formula	space group	case	method	volume [A^3/atom]	experimental value
hawleyite (cadmium sulfide)	-	-	revTPSS	25.7	volume 24.81 Å³/atom (diffraction)
hexagonal close-packed zinc	-	at 8 GPa	DFT (r2SCAN)	13.4	Zn (P63/mmc) at ambient pressure: volume 15.21 Å³/atom (diffraction)
N3Nb2Ta	No. 189	-	DFT (r2SCAN)	10.8	-
Cu3Pt	No. 47	-	RPBE	13.4	-